Calculated properties

Lu2S3 (Pnma, #62) by r2SCAN+D3(BJ) → computed minimum vertical band gap 0.942 eV
LiCaBi (P63/mmc, #194) by LDA → atomic volume 24.2 Å³/atom
Sc5Sb4S (I4/m, #87) by r²SCAN → single-crystal elastic constant C33 167.9 GPa, single-crystal elastic constant C44 33.37 GPa, VRH Poisson's ratio 0.245, isotropic aggregate VP 5.118 km/s, aggregate shear-wave velocity VS 2.975 km/s, Debye temperature (elastic) 341.2 K
Nb2Re2S7Te (Pm, #6) by r2SCAN+D3(BJ) → atomic volume 19.2 Å³/atom
CsHgScCl6 (P312) by PET-OMat-S (machine-learned potential) (remark: without LO-TO splitting) → highest optical phonon frequency at Γ 282 cm-1
β-cristobalite SiO2 (I-42d, #122) by GLLB-SC → directional harmonic mean hole mass ⟨1/mh*⟩⁻¹ 2.942 mₑ
SrLaGa8 (C2/m, #12), +1.5% biaxial strain in the (001) plane by r²SCAN → lattice parameter a 11.45 angstrom, b lattice parameter 4.532 angstrom, lattice constant c 8.775 angstrom, crystallographic density Dx 6.226 g/cm³, ⟨dNN⟩ 2.719 angstrom, shortest center-to-vertex distance in the Ga coordination polyhedron 2.515 angstrom
CoNi3Ge2Si2 (Pm, #6) by r²SCAN → avg. NN distance at the Co site (10 neighbors) 2.488 angstrom
W2GaC (R-3m, #166), on the lattice of Nb2GaC by HSE06 → single-crystal elastic constant C44 -159.4 GPa
CuIn2S4 (I-4, #82) by r²SCAN → density of states N(E) averaged over approximately EF ± 0.2 eV 0.769 states/eV per atom
Nb2Ru5Co (Pmmm, #47) by SG4 → density of states N(E) averaged over approximately EF ± 0.2 eV 1.122 states/eV per atom
GeSi3C3Sn (P3m1, #156), -2% uniaxial strain along [0001] by GFN1-xTB (tight binding) → density of states N(E) averaged over approximately EF ± 0.4 eV 0.078 states/eV per atom, ΔE vs. the undeformed cell 4.635 meV per atom, axial stress under uniaxial loading (tensile positive) -5.279 GPa
Zr3S2Se2Te2 (P-3m1, #164) by rev-vdW-DF2 → density of states N(E) averaged over approximately EF ± 0.2 eV 0.240 states/eV per atom
Ti3Te2Se (C2/m) by rev-vdW-DF2 → atomic volume 21.3 Å³/atom
D023 MnPd3, -1.5% biaxial strain in the (001) plane by r²SCAN → lattice parameter a 3.859 angstrom, lattice constant c 15.94 angstrom, crystallographic density Dx 10.47 g/cm³, ⟨dNN⟩ 2.728 angstrom, shortest center-to-vertex distance in the Mn coordination polyhedron 2.729 angstrom, longest Mn–neighbour distance in the first coordination sphere 2.789 angstrom; vs experimental value: unstrained MnPd3 (I4/mmm): a = 3.913, c = 15.496 Å (diffraction)
Al7P6Sb (R3m) by PET-OMat-S (machine-learned potential) → single-crystal elastic constant C44 38.51 GPa, VRH Poisson's ratio 0.263, HV (empirical estimate) 6.385 GPa, isotropic aggregate VP 7.000 km/s, aggregate shear-wave velocity VS 3.973 km/s, Debye temperature (elastic) 469.5 K